Pt substituting for Pd in half-Heusler ZrPdGe (F-43m) (1 in 16) was studied in r2SCAN meta-GGA, where its lattice parameter along the a axis equals 6.136 Å, its average of the 8 shortest interatomic distances from the doping site equals 2.666 Å and its volumetric strain based on volume per atom equals 0.119 %.

Within r2SCAN meta-GGA, a Sc dopant on a Ti site in Al2VTi (P4/mmm) (1 in 9) is found to have a lattice parameter along the a axis of 2.742 Å, a c of 8.075 Å, an average of the 12 shortest interatomic distances from the doping site of 2.859 Å and a volumetric strain based on volume per atom of 1.015 %.

A Zr dopant on a Ti site (site 1 of 2) in Ti2HfSiC4 (P3m1) (1 in 8) was studied in r2SCAN meta-GGA, where its lattice parameter along the a axis equals 3.379 Å, its c equals 10.71 Å, its average of the 4 shortest interatomic distances from the doping site equals 2.148 Å and its volumetric strain based on volume per atom equals 1.625 %.

Within r2SCAN meta-GGA, a Sr dopant on an Ac site in BiAcK2Se4 (P2/m) (1 in 4) is found to have a lattice parameter along the a axis of 7.641 Å, a lattice parameter b of 4.420 Å, a c of 8.099 Å, an average of the 6 shortest interatomic distances from the doping site of 3.104 Å and a volumetric strain based on volume per atom of -0.594 %.

A (010) surface slab of Ni2V4P3 (about 10 Å thick ({10-10} on the underlying hexagonal axes)) was studied in DFT (PBEsol), where its lattice parameter along the a axis equals 3.342 Å, its lattice parameter b equals 5.989 Å, its mean nearest-neighbour distance equals 2.287 Å and its height difference Δz between the highest and lowest atoms equals 8.997 Å.

Within r2SCAN meta-GGA, a Sn dopant on a Ca site in RuLa2CaO6 (P21/c) (1 in 4) is found to have a lattice parameter along the a axis of 5.667 Å, a lattice parameter b of 5.901 Å, a c of 9.807 Å, an average of the 6 shortest interatomic distances from the doping site of 2.085 Å and a volumetric strain based on volume per atom of -0.770 %.

Within r2SCAN meta-GGA, Rh2La3C2N3 (I4/mmm) is found to have a lattice parameter along the a axis of 3.787 Å and a c of 20.30 Å.

Within DFT (PBEsol), Ni substituting for Se (3-fold site) in Bi2Se3O10 (C2/c) (1 in 6) is found to have a lattice parameter along the a axis of 15.76 Å, a lattice parameter b of 7.685 Å, a c of 8.046 Å, an average of the 3 shortest interatomic distances from the doping site of 1.730 Å and a volumetric strain based on volume per atom of 2.036 %.

HgAcO6I (P312) was studied in r2SCAN meta-GGA, where its lattice parameter along the a axis equals 5.643 Å and its c equals 5.124 Å.

Within DFT (PBEsol), In2VFCl4 (P4/mmm) is found to have a lattice parameter along the a axis of 7.212 Å, a c of 3.847 Å, a ρ of 3.663 g/cm^3, a mean nearest-neighbour distance of 2.463 Å and an average distance from V to its 2 nearest neighbors of 1.924 Å.

A Te dopant on a S site in chalcopyrite silver indium disulfide (1 in 16) was studied in HSE06 hybrid DFT, where its lattice parameter along the a axis equals 5.955 Å, its c equals 11.43 Å, its average of the 4 shortest interatomic distances from the doping site equals 2.760 Å and its volumetric strain based on volume per atom equals 2.017 %.

Ga2Si2O7 (P21/c) was studied in HSE06 hybrid DFT, where its lattice parameter along the a axis equals 4.745 Å, its lattice parameter b equals 9.423 Å and its c equals 5.562 Å.

A Mo dopant on a Sb site in CdSb2O6 (P-31m) (1 in 6) was studied in r2SCAN meta-GGA, where its lattice parameter along the a axis equals 5.274 Å, its c equals 4.805 Å, its average of the 6 shortest interatomic distances from the doping site equals 1.975 Å and its volumetric strain based on volume per atom equals -0.236 %.

An Au dopant on an Ag site (site 1 of 3) in In3Ag5 (Cmmm) (1 in 20) was studied in r2SCAN meta-GGA, where its lattice parameter along the a axis equals 8.345 Å, its lattice parameter b equals 8.560 Å, its c equals 4.314 Å, its average of the 12 shortest interatomic distances from the doping site equals 2.987 Å and its volumetric strain based on volume per atom equals 0.025 %.

A Hg dopant on a Bi site in GeBi2Te4 (R-3m) (7.14% Hg) was studied in r2SCAN+rVV10, where its lattice parameter along the a axis equals 4.330 Å, its c equals 41.88 Å, its average of the 6 shortest interatomic distances from the doping site equals 3.420 Å and its volumetric strain based on volume per atom equals -0.342 %.

As measured, NiC2O4 (P21/c) has b = 5.168 Å (X-ray powder diffraction refinement, on the paper's own axes). Within r2SCAN meta-GGA, nickelous oxalate (P21/c) (remark: not the ground state) is found to have a lattice parameter along the a axis of 5.294 Å, a lattice parameter b of 4.966 Å and a c of 5.995 Å.

Within r2SCAN+rVV10, a Ti dopant on a W site in 2H-tungsten(IV) telluride (P63/mmc) (5.56% Ti) is found to have a lattice parameter along the a axis of 3.553 Å, a c of 14.13 Å, an average of the 6 shortest interatomic distances from the doping site of 2.739 Å and a volumetric strain based on volume per atom of 0.171 %.

An In dopant on a Sn site in SnTi3 (Pm-3m) (1 in 8) was studied in r2SCAN meta-GGA, where its lattice parameter along the a axis equals 4.154 Å, its average of the 12 shortest interatomic distances from the doping site equals 2.942 Å and its volumetric strain based on volume per atom equals -0.021 %.

Within r2SCAN meta-GGA, a Sn dopant on a Pb site in tetragonal lead(II) titanate (P4mm) (1 in 8) is found to have a lattice parameter along the a axis of 3.833 Å, a c of 4.528 Å, an average of the 8 shortest interatomic distances from the doping site of 2.611 Å and a volumetric strain based on volume per atom of 0.451 %.

Within r2SCAN meta-GGA, MgBa2SbO6 (Fm-3m) is found to have a lattice parameter along the a axis of 8.194 Å.

A Ge dopant on an In site in InCu2Er (Fm-3m) (1 in 8) was studied in DFT (PBEsol), where its lattice parameter along the a axis equals 6.496 Å, its average of the 8 shortest interatomic distances from the doping site equals 2.775 Å and its volumetric strain based on volume per atom equals -1.295 %.

Sr substituting for In in AgInSe2 (R-3m) (1 in 7) was studied in r2SCAN meta-GGA, where its lattice parameter along the a axis equals 4.019 Å, its c equals 19.70 Å, its average of the 6 shortest interatomic distances from the doping site equals 3.061 Å and its volumetric strain based on volume per atom equals 1.770 %.

Within r2SCAN meta-GGA, CuAl3 (R-3m) is found to have a lattice parameter along the a axis of 2.798 Å, a c of 51.93 Å, a ρ of 4.090 g/cm^3, a mean nearest-neighbour distance of 2.660 Å and a minimum atomic pair distance r_min of 2.574 Å.

Within r2SCAN meta-GGA, BiMnAsO5 (P-1) is found to have a lattice parameter along the a axis of 5.367 Å, a lattice parameter b of 6.910 Å and a c of 6.916 Å.

MgZrRuRh (F-43m) was studied in DFT (PBEsol), where its lattice parameter along the a axis equals 6.317 Å.

A Ba dopant on a Ca site in calcium difluoride (Pnma) (6.25% Ba) was studied in HSE06 hybrid DFT, where its lattice parameter along the a axis equals 6.012 Å, its lattice parameter b equals 3.656 Å, its c equals 7.083 Å, its average of the 7 shortest interatomic distances from the doping site equals 2.583 Å and its volumetric strain based on volume per atom equals 3.205 %.

Within DFT (PBEsol), BiSnCu (F-43m) is found to have a lattice parameter along the a axis of 6.578 Å, a ρ of 9.129 g/cm^3, a mean nearest-neighbour distance of 2.848 Å and an average distance from Sn to its 4 nearest neighbors of 2.848 Å.

Measurements on Al2O3 (P63/mmc) find a = 5.63 Å (χ). Al2O3 (P63/mmc) was studied in r2SCAN meta-GGA, where its lattice parameter along the a axis equals 3.007 Å and its c equals 11.53 Å.

Within r2SCAN meta-GGA, ZnRh2Ta (I4/mmm) is found to have a lattice parameter along the a axis of 4.096 Å, a c of 6.919 Å, a ρ of 12.94 g/cm^3, a mean nearest-neighbour distance of 2.681 Å and a minimum atomic pair distance r_min of 2.681 Å.

Within r2SCAN meta-GGA, Bi substituting for Te (site 5 of 6) in Cd5ZnTe6 (Pm) (1 in 12) is found to have a lattice parameter along the a axis of 7.919 Å, a lattice parameter b of 4.589 Å, a c of 11.30 Å, an average of the 4 shortest interatomic distances from the doping site of 2.794 Å and a volumetric strain based on volume per atom of 0.483 %.

An Al dopant on a Ni site (next to 6 Cu and 6 Ni) in Cu2NiCo (P3m1) (12.5% Al) was studied in DFT (PBEsol), where its lattice parameter along the a axis equals 2.484 Å, its c equals 16.33 Å, its average of the 12 shortest interatomic distances from the doping site equals 2.505 Å and its volumetric strain based on volume per atom equals 0.829 %.

An Ir dopant on a Ti site in MoSi2-type PdTi2 (1 in 18) was studied in r2SCAN meta-GGA, where its lattice parameter along the a axis equals 3.100 Å, its c equals 9.910 Å, its average of the 14 shortest interatomic distances from the doping site equals 2.959 Å and its volumetric strain based on volume per atom equals -0.366 %.